Simulation summary

v2-sregTM gives S₃SeVW (space group P3m1, no. 156) (on the lattice of TaWS3Se) an electronic DOS in a window of about ±0.2 eV centered on the Fermi energy of 0.198 states/eV per atom, a spin polarization P close to the Fermi level of -66.36 % and a largest local spin magnetic moment μ_spin of 0.900 Bohr magnetons.

r2SCAN predicts that tetragonal perovskite potassium niobium oxide (+2% uniaxial strain along [001]) (remark: without LO-TO splitting) has a top zone-centre optical mode of 653 cm⁻¹. In the lab, unstrained KNbO3 (orthorhombic perovskite, Amm2) shows a highest zone-centre phonon of 601 cm⁻¹ (ceramic, Raman).